DFT results

formula & symmetry & system & theory & calculated energy band gap [eV] & experiment \\
\hline
AlGa$_2$In$_2$P$_5$(11-20) & R3m & 8.0 Å film & DFT (r2SCAN) & 1.68 & - \\
Ga$_4$InAlP$_4$As$_2$(010) & Cm & 5.9 Å film & HSE06@PBE & 0.71 & - \\
Bi3SbSn4O14 & R-3m & - & LAK & 2.72 & - \\
ZnMg$_3$F$_8$ & Immm & - & DFT (PBEsol) & 5.44 & - \\
vanadium dioxide(B) & C2/m & (100) slab, 5.7 Å film & DFT (r2SCAN) & 0.40 & VO2 (C2/m): band gap 0.6 eV (give or take 0.1, in a phase that strain holds, at an unstated temperature, by infrared spectroscopy and ellipsometry, on a twinned crystal) \\
LuTaO$_4$ (lutetium tantalate) & Cmmm & - & HSE06@PBE & 4.64 & - \\
MnSb (manganese antimonide) & - & film, in (11-20) orientation,, about 8 Å thick, with Ni for the outermost Mn & DFT (PBE) & 0.00 & - \\
Ga$_2$O$_3$ (gallium oxide) & - & film, in (100) orientation,, about 12 Å thick & HSE06@PBE & 3.97 & - \\
InAgI$_4$ & P2/m & - & HSE06@PBE & 1.31 & - \\
AgKTe(100) & P4/nmm & 11.8 Å film & r2SCAN+D4 & 1.28 & - \\
LiGaSe$_2$ (lithium gallium selenide) & I-42d & (110) slab, 8.3 Å film & HSE06@PBE & 3.36 & bulk LiGaSe2 (I-42d): band gap 3.4 eV (powder, optical band gap) \\
ZnMgO$_2$(11-20) & R-3m & 7.6 Å film & PBE+D3 & 0.81 & Mg0.5Zn0.5O (alloy): band gap 4.5 eV (film) \\
β-germanium nitride(0001) & P6$_3$/m & 4.7 Å film & PBE0@PBE & 2.08 & - \\
GeO$_2$ (germanium dioxide) & P6$_3$/mmc & - & DFT (LDA) & 2.40 & GeO2 (rutile, P42/mnm): band gap 4.68 eV \\
AlGaAsSb & P3m1 & - & hybrid DFT (HSE06) & 0.00 & - \\
V$_2$O$_5$ (vanadium pentoxide) & - & film, in (010) orientation,, about 12 Å thick & r2SCAN+rVV10 & 1.51 & - \\